How well do first-principles methods describe BaCu8As4 (I4/m)?

Volume: calculated: PBE 16.94 Å³/atom; r2SCAN 16.48 Å³/atom; r2SCAN+rVV10 16.21 Å³/atom | experiment: 16.69 Å³/atom (diffraction)